Simulation summary

Compound; Symmetry; System; Functional; Remark; Result; observed
BaCl₄Sn; P4/mmm; -; DFT (PBEsol); -; atomic volume 29 Å3/atom; -
RhAl3; P63/mmc; -; PET-MAD-S 1.6 (machine-learned potential); -; lowest optical-branch frequency at the BZ center (negative for an imaginary mode) 88.97 1/cm; -
NiCu3Ru5; Imm2; -; DFT (PBEsol); -; atomic volume 12 Å3/atom; -
Au₆La₂Zn; P3̄m1; -; r2SCAN meta-GGA; -; electronic density of states near the Fermi level (within about 0.2 eV) 0.390 states/eV per atom; -
cooperite (PtS); -; biaxially strained by -1.5% in the (001) plane; DFT-LDA; without LO-TO splitting; highest phonon wavenumber at q = 0 (without LO–TO splitting) 496 1/cm; -
CdPb4Se5; I4/mmm; -; DFT (PBEsol); -; bulk modulus B_0 53 GPa; -
Cl₆GaY; R3̄; -; HSE06 hybrid DFT; -; "calculated direct gap E_g,dir 4.602 eV; Voigt–Reuss–Hill shear modulus 18.89 GPa; VRH-averaged elastic modulus E 44.94 GPa; single-crystal elastic constant C11 42.98 GPa; single-crystal elastic constant C12 2.63 GPa; single-crystal elastic constant C13 19.68 GPa"; -
tetragonal AgInS₂; -; -; r2SCAN-L; -; calculated bandgap energy 0.7 eV; band gap 1.87 eV (300 K)
CdSnTe₄Zn₂; C2/m; -; r2SCAN meta-GGA; -; atomic volume 27 Å3/atom; -
CTe₂; P4₂/mnm; under 0.5 GPa; rVV10; doubtful: the gap is so narrow that the bands may be inverted; hole effective mass (harmonic mean over directions) 0.380 m_e; -
CoTa₂Zn; P4/mmm; -; PET-OMat-S (machine-learned potential); without LO-TO splitting; highest phonon wavenumber at q = 0 (without LO–TO splitting) 201 1/cm; -
Si₈Ta₅Ti; Amm2; -; DFT (PBEsol); -; electronic density of states near the Fermi level (within about 0.4 eV) 0.429 states/eV per atom; -
PbZnTe2; R3m; +2% biaxial strain in the (0001) plane, other dimensions held; r2SCAN+D3(BJ); without LO-TO splitting; highest phonon wavenumber at q = 0 (without LO–TO splitting) 200 1/cm; -
ScNbO4; P-4m2; on the lattice of YNbO4; evGW0@r2SCAN; -; calculated direct gap E_g,dir 3.317 eV; unstrained ScNbO4 (monoclinic wolframite-type, P2/c): band gap 4.8 eV (powder, UV-vis diffuse reflectance)
C₂H₆Hg₂O₆S₂; C2/c; under 6 GPa; PET-MAD-S 1.6+D3(BJ) (machine-learned potential); -; atomic volume 10 Å3/atom; -
HfWS2Se2; P-3m1; -; rVV10; -; lowest optical-branch frequency at the BZ center (negative for an imaginary mode) 25.69 1/cm; -
LaCe2In2; Imm2; +0.8% uniaxial strain along [100]; DFT (PBEsol); -; atomic volume 29 Å3/atom; -
F₃Mn; Pm3̄m; alternating spin-up and spin-down (110) planes; vdW-DF-cx; doubtful: it includes the strain energy of another functional's geometry; E − E_FM (FM-initialized reference) 214.1 meV per Mn atom; -
HfPbPd; Pnma; -; PET-OMat-S (machine-learned potential); -; atomic volume 22 Å3/atom; -
MoTa₂Ti; Immm; -; PET-OMat-S (machine-learned potential); -; bulk modulus B_0 171 GPa; -
LaO₆Sr₂Ta; C2/m; -; HSE06 hybrid DFT; -; calculated bandgap energy 5.1 eV; -
Mg₂PbSe₄Zn; Pm; -; DD-r2SCANH; -; "calculated direct gap E_g,dir 2.692 eV; optical transition energy (median) 5.914 eV"; -
Al₆As₅BP₂; Imm2; biaxially strained by -0.5% in the (001) plane; r2SCAN meta-GGA; -; atomic volume 21 Å3/atom; -
CrFe₃V₄; P4/mmm; -; DFT (PBEsol); -; formation energy -0.2 eV atom⁻¹; -
AgAuCl₆; P312; biaxially strained by +1.5% in the (0001) plane; HSE06 hybrid DFT; -; "calculated direct gap E_g,dir 1.397 eV; E(ε) − E(0) 0.863 meV/atom; average in-plane normal stress (+ tensile, − compressive) 0.461 GPa"; -
Bi₂Ca₃; R3̄c; lattice fixed to that of Sr₃Bi₂; r2SCAN meta-GGA; -; electron effective mass m* 0.13 m_e; -
AlBi₂Ga; Pmm2; -; r2SCAN meta-GGA; -; atomic volume 32 Å3/atom; -
Ag₂CdSiTe₄; I4̄; lattice fixed to that of Ag₂ZnSiTe₄; HSE06 hybrid DFT; -; calculated direct gap E_g,dir 1.625 eV; -
Ag₂S₃Si; Cmc2₁; -; DFT (PBEsol); -; hole effective mass (harmonic mean over directions) 0.759 m_e; -
CdPbSe₄Sn₂; Cmme; -; DFT (PBEsol); -; ΔE vs. I4/mmm order 7.400 meV/atom; -
N₅Sn₂Ti₃; C2/m; biaxially strained by -3% in the (010) plane; DFT (PBEsol); -; atomic volume 11 Å3/atom; -
BNi₄Si; P4/mmm; -; MACE-MPA-0 (machine-learned potential); -; bulk modulus B_0 169 GPa; -